At the DFT-PBE level, a neutral Ta-on-Nb antisite in Hf2TaNbC4 (space group P2/m) (32-atom cell) shows an average DOS within approximately ±0.4 eV of the Fermi level of 0.286 states/eV per atom. At the DFT-PBEsol level, a zinc substitutional on indium in trigonal Au<sub>3</sub>AgIn (space group P3m1, trigonal) (1 in every 6 substituted) (remark: doubtful) shows an average DOS within approximately ±0.4 eV of the Fermi level of 0.297 states/eV per atom. According to rVV10, WTi3Se5S3 (space group P3m1) has an average DOS within approximately ±0.4 eV of the Fermi level of 0.357 states/eV per atom. According to DFT-PBE, rhombohedral In<sub>2</sub>NAs (space group R3m, rhombohedral) has an average DOS within approximately ±0.4 eV of the Fermi level of 0.185 states/eV per atom. According to LAK, trigonal Al<sub>2</sub>Cu (space group P-3m1, trigonal) has an average DOS within approximately ±0.4 eV of the Fermi level of 0.239 states/eV per atom. At the DFT-PBE level, AuZn (space group R-3m) shows an average DOS within approximately ±0.4 eV of the Fermi level of 0.232 states/eV per atom. At the DFT-PBE level, a chlorine substitutional on tellurium (site 2 of 2) in rhombohedral In<sub>4</sub>Te<sub>3</sub> (space group R-3m, rhombohedral) (16.7% Cl doping) shows an average DOS within approximately ±0.4 eV of the Fermi level of 0.357 states/eV per atom. At the DFT (LDA) level, a neutral tantalum monovacancy in orthorhombic ScTaB<sub>4</sub> (space group Pmmm, orthorhombic) (24-atom simulation cell) shows an average DOS within approximately ±0.4 eV of the Fermi level of 0.201 states/eV per atom. At the DFT-PBEsol level, Ag substituting for Cu in L11 PtCu (space group R-3m) (12.5% Ag) shows an average DOS within approximately ±0.4 eV of the Fermi level of 0.493 states/eV per atom. According to DFT (r2SCAN), monoclinic TaWSi<sub>4</sub> (space group C2/m, monoclinic) has an average DOS within approximately ±0.4 eV of the Fermi level of 0.225 states/eV per atom. At the DFT-PBEsol level, a hafnium substitutional on lanthanum in orthorhombic LiLaSnP<sub>2</sub> (space group Pmmm, orthorhombic) (16.7% Hf doping) shows an average DOS within approximately ±0.4 eV of the Fermi level of 0.324 states/eV per atom. According to DFT (LDA), tetragonal RhNiAs (space group P4/nmm, tetragonal) has an average DOS within approximately ±0.4 eV of the Fermi level of 0.249 states/eV per atom. According to DFT-PBE, neutral molybdenum on the tungsten site in orthorhombic WMoN<sub>2</sub> (space group Pmm2, orthorhombic) (32-atom simulation cell) has an average DOS within approximately ±0.4 eV of the Fermi level of 0.543 states/eV per atom. According to DFT (LDA), a gallium substitutional on iron in orthorhombic FeTe (space group Cmme, orthorhombic) (-2.4% (001) epitaxial strain, dopant fraction 1/16) has an average DOS within approximately ±0.4 eV of the Fermi level of 0.908 states/eV per atom, a spin polarization near the Fermi level of -1.34 %, a net magnetic moment of the simulation cell (spin only) of 1.623 μ_B and a maximum local spin moment of 1.789 μ_B. According to r²SCAN+SOC, hexagonal Be<sub>10</sub>HfZr (space group P6/mmm, hexagonal) has an average DOS within approximately ±0.4 eV of the Fermi level of 0.223 states/eV per atom. According to DFT-PBEsol, In substituting for Ge (4-fold site) in BaZrAl4Ge4 (space group P2/m) (12.5% In) has an average DOS within approximately ±0.4 eV of the Fermi level of 0.389 states/eV per atom. According to DFT (r2SCAN), Sn substituting for Ti (site 1 of 4) in Ti2CN (space group Cmmm) (6.25% Sn) has an average DOS within approximately ±0.4 eV of the Fermi level of 0.288 states/eV per atom. According to MS2, a neutral aluminum monovacancy (next to 6 Al and 4 Ir) in trigonal MoRu<sub>2</sub>Ir<sub>2</sub>Al<sub>4</sub> (space group P3m1, trigonal) (36-atom simulation cell) (remark: doubtful: a label or description may not fit the structure that was computed) has an average DOS within approximately ±0.4 eV of the Fermi level of 0.652 states/eV per atom. According to DFT (r2SCAN), SrCa5 (space group C2/m) has an average DOS within approximately ±0.4 eV of the Fermi level of 1.088 states/eV per atom. At the BLYP level, Nb8Ni2SnSi (space group P422) shows an average DOS within approximately ±0.4 eV of the Fermi level of 0.976 states/eV per atom and an E<sub>mix</sub> (ref. Nb<sub>4</sub>NiSi and Nb<sub>4</sub>NiSn, both P4/mcc) of 26.41 meV per atom. In the lab, Fe3Ge (Pm-3m) shows an ordered moment of 2.2 μB (for Fe, by magnetisation measurements). According to DFT-PBEsol, cubic Fe<sub>3</sub>Ge (space group Pm-3m, cubic) has an average DOS within approximately ±0.4 eV of the Fermi level of 0.826 states/eV per atom, a spin polarization near the Fermi level of -49.62 % and a maximum local spin moment of 2.155 μ_B. According to optB88-vdW, neutral niobium on the tungsten site in hexagonal WNbO<sub>4</sub> (space group P-6m2, hexagonal) (24-atom simulation cell) (remark: doubtful) has an average DOS within approximately ±0.4 eV of the Fermi level of 0.353 states/eV per atom. According to DFT-PBE, Mn4Co3NiAl4Si4 (space group P-43m) (remark: doubtful) has an average DOS within approximately ±0.4 eV of the Fermi level of 0.565 states/eV per atom and an E<sub>mix</sub> (ref. MnCoAlSi and MnNiAlSi, both F-43m) of -12.30 meV per atom. At the PBE+D3(BJ) level, a neutral sulfur monovacancy (site 2 of 7) in trigonal TaW<sub>3</sub>S<sub>7</sub>Se (space group P3m1, trigonal) (36-atom simulation cell) shows an average DOS within approximately ±0.4 eV of the Fermi level of 0.199 states/eV per atom.